MACE-MPA-0 (a learned potential that was trained on PBE), at its own relaxed structure and not DFT's predicts that cubic La2O3 (Ia-3) has a formation energy of -3.42 eV/atom. Experimentally, La2O3 (P-3m1) has a formation enthalpy of -428.5 kcal/mol (298 K).

PBE+D3 predicts that Au3Tm (Pmmn) has an average volume per atom of 18.8 A^3/atom. Experimentally, it has a volume of 18.83 Å³/atom (diffraction).

PBE gives tetragonal lanthanum dicarbide (I4/mmm) a formation energy of -0.16 eV/atom. Experiment gives it a formation enthalpy of -17 kcal/mol (298 K).

r2SCAN with spin-orbit coupling, by independent particles and with the shift to HSE06's gap, where absorption reaches 1 per μm gives scheelite calcium tungsten oxide (structure from r2SCAN relaxation) a calculated optical bandgap (E_g^opt) of 5.86 eV.